face-centered cubic Pd by DFT-PBE -> volume 15.3 Å³ per atom [measured: volume 14.71 Å³/atom (diffraction)]
MgZn5Sb4 in P-42m by DFT-PBE -> volume 26.5 Å³ per atom
orthorhombic CdSe$_2$Zn in Pmc2$_1$, orthorhombic by DFT-PBE -> volume 26.6 Å³ per atom
monoclinic Nb$_2$O$_{10}$TaV in Pm, monoclinic by DFT-PBE -> volume 13.6 Å³ per atom